crystal	symmetry	system	theory	remark	result	observed
AuCoCu2Sn4	P3m1, No. 156	-	CHGNet 0.3.0 (machine-learned potential)	-	volume 19.7 Å³/atom	-
Co3Ni3PtW	P-4m2, No. 115	-	GGA-PBEsol	-	density of states within about 0.2 eV of the Fermi level 1.071 states/eV per atom; spin polarisation near the Fermi level -43.48 %; largest spin moment on one atom 0.943 μB	-
CaF3Hg	R3c, No. 161	-	PET-MAD-S 1.6 (machine-learned potential)	-	bulk modulus 57 GPa	-
Br4InNa	P3m1, No. 156	-1% uniaxial strain along [11-20]	rev-vdW-DF2	doubtful: the gap is so narrow that the bands may be crossed or inverted	calculated smallest direct gap 0.065 eV	-
copper(I) bromide	Fm-3m, No. 225	-	HSE03	-	calculated band gap 1.66 eV	CuBr (F-43m): band gap = 3.0 eV (approximate)
BGaP2	R3m, No. 160	+1% biaxial strain in the (0001) plane	PET-OMAD-S (machine-learned potential)	-	volume 15.8 Å³/atom	-
Fe2O6PbTi	R3, No. 146	-	AM05	doubtful: it includes the strain energy of another functional's geometry	energy of formation -1.64 eV/atom	-
GaMgNaO3	C2/c, No. 15	-	r²SCAN+D3(BJ)-ATM	-	volume 11.4 Å³/atom	-
ordered Hf0.375Ti0.625N	P2/m, No. 10	-	GGA-PBEsol	-	density of states within about 0.4 eV of the Fermi level 0.383 states/eV per atom	-
rock salt tin(II) telluride	Fm-3m, No. 225	-	PET-OMat-S (machine-learned potential)	-	longitudinal speed of sound in a polycrystal 3.321 km/s; transverse speed of sound in a polycrystal 1.840 km/s; elastic Debye temperature 190.6 K	longitudinal speed of sound = 3250 m/s (ultrasonic pulse echo), transverse speed of sound = 1750 m/s (ultrasonic pulse echo), Debye temperature = 140 K (cubic)
SSeSn	-	2D sheet, -0.8% biaxial strain in its plane	HSE	-	calculated band gap 1.67 eV	-
TiVSn2S8	C2/m	-	GGA-PBEsol	-	volume 21.0 Å³/atom	-
γ-GaSe	R3m	-0.75% biaxial strain in the (0001) plane	MACE-MPA-0+D3(BJ) (machine-learned potential)	-	energy relative to the unstrained cell 0.977 meV/atom; mean in-plane stress, positive in tension -0.869 GPa	-
Ga2InO6Y	R3, No. 146	-	MACE-MPA-0 (machine-learned potential)	without LO-TO splitting	top optical phonon 612 cm-1	-
ordered Sn1.5GeSi0.5N4	Pm, No. 6	-	GGA-PBE	-	shortest distance from N to its first shell of neighbours 1.751 Å; longest distance from N to its first shell of neighbours 2.057 Å	-
HfN	P63mc	-	RPBE	-	volume 15.1 Å³/atom	HfN (Fm-3m): volume = 11.53 Å³/atom (diffraction)
NiAgPt2	P4/mmm	-	EAM (force field)	without LO-TO splitting	top optical phonon 219 cm-1	-
LiSiY	P-62m, No. 189	-3.6% biaxial strain in the (0001) plane	PET-OMat-S (machine-learned potential)	-	energy relative to the unstrained cell 17.56 meV/atom; mean in-plane stress, positive in tension -4.117 GPa	-
Ga3P2As	I-4m2	-	GGA-PBEsol	-	volume 20.9 Å³/atom	-
DyGaNi	Pnma, No. 62	-	GGA-PBE	-	lattice constant a 6.843 Å; lattice constant b 4.279 Å; lattice constant c 7.346 Å	-
palladium silicide	Fm-3m, No. 225	+1.5% biaxial strain in the (001) plane, other dimensions held	GGA-PBE	-	density of states within about 0.2 eV of the Fermi level 0.586 states/eV per atom; mean Fermi velocity 5.655 10⁵ m/s; energy relative to the unstrained cell 5.864 meV/atom; mean in-plane stress, positive in tension 4.078 GPa	-
Pb2Si6CGe7	P3m1	at 0.5 GPa	GGA-PBEsol	-	density of states within about 0.4 eV of the Fermi level 0.211 states/eV per atom	-
ordered WS1.75Se0.25	Pm, No. 6	+1% uniaxial strain along [010]	GFN1-xTB (tight binding)	-	hole mass (harmonic mean over directions) 0.660 m_e; energy relative to the unstrained cell 1.010 meV/atom; uniaxial stress, positive in tension 1.842 GPa	-
AsCs2PZr	Immm, No. 71	-	GGA-PBEsol	doubtful: it relaxed to a cell whose proportions differ from the given one's by over 8%	density of states within about 0.2 eV of the Fermi level 1.144 states/eV per atom	-
ordered Ta0.8Nb0.2N	P-6m2, No. 187	-	PET-MAD-S 1.6 (machine-learned potential)	-	volume 10.8 Å³/atom	-
ordered Pd2Ge0.75Si0.25	Pmm2, No. 25	at 16 GPa	MACE-MPA-0 (machine-learned potential)	-	volume 14.0 Å³/atom	-
CMoSiTa	R3m, No. 160	-0.8% biaxial strain in the (0001) plane	PET-OMat-S (machine-learned potential)	-	volume 13.6 Å³/atom	-
C5Ge9Si2	Pm, No. 6	-	GGA-PBEsol	-	volume 16.4 Å³/atom	-
Co2RuSi6	P-3m1, No. 164	-	rSCAN	doubtful: it includes the strain energy of another functional's geometry	energy of formation -0.35 eV/atom	-
CCrNTi	Cm, No. 8	+1.2% biaxial strain in the (001) plane	LDA	-	density of states within about 0.4 eV of the Fermi level 0.447 states/eV per atom; largest spin moment on one atom 1.659 μB	-
ordered BiSbSe0.5Te2.5	R3m, No. 160	-2.25% biaxial strain in the (0001) plane, other dimensions held	PBE+D3(BJ)	-	mean distance to the nearest neighbour 3.010 Å; shortest distance from Se to its first shell of neighbours 2.977 Å; longest distance from Se to its first shell of neighbours 3.041 Å	-
ordered GaP0.4As0.6	Imm2, No. 44	-	GGA-PBEsol	-	lattice constant a 3.941 Å; lattice constant b 19.69 Å; lattice constant c 5.564 Å; density 4.887 g/cm³; mean distance to the nearest neighbour 2.385 Å; shortest distance from Ga to its first shell of neighbours 2.356 Å	-